Formula; Space group; Case; Functional; Remark; Result; experiment
LiNaSe4SnZn; Pc, monoclinic; -; PET-OMat-S (machine-learned potential); -; formation enthalpy -0.79 eV per atom; -
L12-ordered Au3Cu; -; (110) in-plane biaxial strain of -2%; PET-MAD-S 1.6 (machine-learned potential); -; min. optical phonon freq. at Γ (imag. as negative) 75.21 cm^-1; -
HfZr2Pt3Zn3; Amm2; -; DFT (r2SCAN); without LO-TO splitting; highest optical phonon frequency at Γ 209 cm^-1; -
CuZnAlSe3; Cm; -; TASK; doubtful; directional harmonic mean hole mass ⟨1/mh*⟩⁻¹ 0.985 m_0; -
BaHgInPd; R3m, rhombohedral; -; AM05; -; "density of states within about 0.2 eV of the Fermi energy 0.592 states/eV per atom; ⟨vF⟩ 4.730 10⁵ m/s"; -
KScTe2; R-3m, rhombohedral; -; WC; -; bulk modulus B 32 GPa; -
CuGaI4; I-4, tetragonal; P = 2 GPa; r²SCAN-L; -; mean atomic volume 32.9 A^3/atom; CuGaI4 (I-4) at ambient pressure: volume = 35.91 Å³/atom (diffraction)
HgMg3S4; P-43m, cubic; (110) in-plane biaxial strain of +1%; MACE-MPA-0 (machine-learned potential); -; mean atomic volume 24.4 A^3/atom; -
AuGaSrZn2; Imm2, orthorhombic; -; PBEsol+D3(BJ); -; calculated energy gap 0.00 eV; -
AgF6Na; R-3m, rhombohedral; P = 1.5 GPa; TASK; -; calculated minimum direct band gap 1.691 eV; -
S2Se4Sn2Ti; P-3m1, trigonal; (0001) in-plane biaxial strain of +1.5%; MACE-MPA-0+D3(BJ) (machine-learned potential); -; min. optical phonon freq. at Γ (imag. as negative) 17.77 cm^-1; -
Ir3Nb; Pm-3m, cubic; -; rVV10; -; "density of states within about 0.2 eV of the Fermi energy 0.414 states/eV per atom; ⟨vF⟩ 5.818 10⁵ m/s"; -
AlHNaP; P6_3mc, hexagonal; P = 10 GPa; DFT (r2SCAN); -; εs 8.0; -
GaB3N4; P-43m; -; WC; -; directional harmonic mean hole mass ⟨1/mh*⟩⁻¹ 0.673 m_0; -
germanium disulfide (GeS2); I-42d, tetragonal; -; DFT-PBEsol; -; "mean clamped-ion dielectric constant 6.130; orientationally averaged refractive index in the long-wavelength limit 2.476; birefringence (ne − no) 0.057"; GeS2 (amorphous): refractive index = 2.1635 (at 532 nm)
magnesite (MgCO3); R-3c; at 15 GPa; r²SCAN+D4; -; mean atomic volume 8.3 A^3/atom; MgCO3 (R-3c) at ambient pressure: volume = 9.30 Å³/atom (diffraction)